Simulation summary

[LDA] LaLuTa2N4O2 [Fmm2]: calculated bandgap energy = 0.99 eV
[HSE06] orthorhombic Ag2SiS3(100) surface [Cmc21, no. 36], slab thickness = 17.1 Å: calculated bandgap energy = 2.72 eV
[HSE12s] AgPd6Fe2, thin film exposing the (001) face, film thickness ~8 Å, plane indexed on the ordered lattice, Ni replacing the outermost Fe atoms: calculated bandgap energy = 0.00 eV
[GGA-PBEsol] tetragonal Ag4Pd5Pt(110) surface [P4/mmm, no. 123], slab thickness = 3.9 Å: calculated bandgap energy = 0.00 eV
[HISS] orthorhombic InBiS3 [Pnma, no. 62]: calculated bandgap energy = 2.66 eV; vs lab value: InBiS3 (Pnma): band gap 1.3 eV (film, 500 nm, optical absorption)
[HSE06] tetragonal Zn2WTi5(100) surface [I4/mmm, no. 139], slab thickness = 4.5 Å: calculated bandgap energy = 0.00 eV
[HSE06] tetragonal In2CuAsS2(100) surface [I-4m2, no. 119], slab thickness = 10.2 Å: calculated bandgap energy = 0.23 eV
[HSE06] orthorhombic GaScY [Pnma, no. 62]: calculated bandgap energy = 0.00 eV